First-principles data

Crystal	Symmetry	Case	expt.	Functional	Remark	Result
SrSnSeO$_{6}$	P312, #149	-	-	PBE0-1/3	-	lowest optical phonon at the zone centre (negative if imaginary) 128.0 cm⁻¹
FeBiTe	P2$_{1}$/c, #14	-	-	PET-OMat-S (machine-learned potential)	-	shear modulus (Hill average) 52.66 GPa; Young's modulus (Hill average) 131.6 GPa; Poisson's ratio (Hill average) 0.250; longitudinal speed of sound in a polycrystal 3.990 km/s; transverse speed of sound in a polycrystal 2.305 km/s; elastic Debye temperature 272.2 K
Nb$_{4}$Ir	I4/m, #87	-	-	PBEsol	-	volume 16.7 Å³ per atom
HfMn$_{2}$S$_{6}$	P$\bar{3}$m1, #164	-	-	r²SCAN+rVV10	without LO-TO splitting	highest zone-center phonon frequency 365 cm⁻¹
ordered Cu$_{2}$Si$_{0.5}$Ge$_{0.5}$Se$_{3}$	Cm, #8	-	-	PET-OMat-S (machine-learned potential)	-	volume 21.8 Å³ per atom
W$_{2}$N (ditungsten nitride)	P6$_{3}$/mmc, #194	ε$_{biax}$ = +0.8% in the (0001) plane	-	PBEsol	-	density of states within about 0.2 eV of the Fermi level 0.656 states/eV per atom; energy relative to the unstrained cell 3.545 meV/atom; mean in-plane stress, positive in tension 5.791 GPa
Ca2Au3Ga	Pmm2	-	-	MS0	doubtful: it relaxed to a cell whose proportions differ from the given one's by over 8%	formation energy -0.77 eV per atom
ordered Hg$_{0.25}$Mg$_{0.75}$Te$_{0.75}$Se$_{0.25}$	R3m, #160	-	-	LDA	doubtful: it includes the strain energy of another functional's geometry	formation energy -0.72 eV per atom
ordered Cu$_{2}$Sn$_{0.5}$Si$_{0.5}$S$_{3}$	Cm, #8	-	-	MS0	-	formation energy -0.35 eV per atom
Ga$_{2}$AlN$_{3}$	C222$_{1}$, #20	-	-	r²SCAN+D4+SOC	doubtful: it includes the strain energy of another functional's geometry	formation energy -1.03 eV per atom
HgB$_{2}$C$_{8}$N$_{8}$	P$\bar{3}$m1, #164	ε$_{biax}$ = +1.5% in the (0001) plane	-	PET-MAD-S 1.6+D3(BJ) (machine-learned potential)	-	lowest optical phonon at the zone centre (negative if imaginary) 52.65 cm⁻¹
NbAg$_{5}$	P4/mmm, #123	-	-	r²SCAN+rVV10	doubtful: it includes the strain energy of another functional's geometry	formation energy 0.11 eV per atom
Ti$_{2}$Ta$_{4}$N$_{3}$	Cm, #8	-	-	PET-OMAD-S (machine-learned potential)	-	bulk modulus 238 GPa
ordered InP$_{0.75}$Sb$_{0.25}$	Amm2, #38	ε$_{biax}$ = +1.5% in the (100) plane	-	SOGGA	without LO-TO splitting	highest zone-center phonon frequency 299 cm⁻¹
Rb$_{2}$AuBr	Cmcm, #63	lattice fixed to that of Rb$_{2}$AuCl	-	r2SCAN	without LO-TO splitting	highest zone-center phonon frequency 120 cm⁻¹
La$_{2}$RuSe	P4/mmm, #123	-	-	MACE-MPA-0 (machine-learned potential)	-	shear modulus (Hill average) 23.53 GPa; Young's modulus (Hill average) 63.07 GPa; elastic constant C11 87.76 GPa; elastic constant C12 70.56 GPa; elastic constant C13 32.77 GPa; elastic constant C33 146.4 GPa
Y$_{2}$ScAlO$_{6}$	R$\bar{3}$, #148	-	-	r2SCAN	-	lowest optical phonon at the zone centre (negative if imaginary) 109.3 cm⁻¹; mean lattice thermal conductivity at 300 K 2.532 W/(m K); lattice thermal conductivity across the c axis at 300 K 2.661 W/(m K); lattice thermal conductivity along the c axis at 300 K 2.272 W/(m K); mean lattice thermal conductivity at 300 K with a single isotope of each element 2.532 W/(m K)
AuGa	Pnma, #62	-	-	HSE06	doubtful: it relaxed to a cell whose proportions differ from the given one's by over 8%; without LO-TO splitting	highest zone-center phonon frequency 201 cm⁻¹
SrMgIrGa	R3m, #160	-	-	HSE12	-	volume 23.7 Å³ per atom
InGaAlAs$_{3}$	P3m1, #156	+1.5% [0001] uniaxial strain	-	HSE06	-	calculated band gap 0.93 eV
Ba2LaRuO6	R-3, #148	+2% uniaxial strain along [11-20]	-	r2SCAN	not the ground state	lowest optical phonon at the zone centre (negative if imaginary) 39.53 cm⁻¹
AgAlS$_{2}$ (silver thioaluminate)	C2, #5	-	AgAlS2 (P3m1): volume = 18.14 Å³/atom (diffraction)	PBEsol	-	volume 21.1 Å³ per atom
RbIrF$_{6}$ (rubidium hexafluoroiridate(V))	R$\bar{3}$m, #166	-	-	r²SCAN+rVV10	-	volume 15.6 Å³ per atom
beta-indium(II) selenide	P6$_{3}$/mmc, #194	+2% [1$\bar{1}$00] uniaxial strain	unstrained InSe (P63/mmc): band gap = 1.34 eV (12 K, photoluminescence)	r²SCAN+D3(BJ)-ATM	-	calculated smallest direct gap 0.732 eV